[rSCAN] bismuth nickel oxide (space group R3m): density of states within about 0.2 eV of the Fermi energy = 0.127 states/eV per atom, spin polarisation of the electronic states near the Fermi level = 98.26 %, largest on-site spin moment = 1.021 μB; vs experimental value: BiNiO3 (P-1): ordered moment = 1.76 μB (for Ni, 5 K, neutron powder diffraction)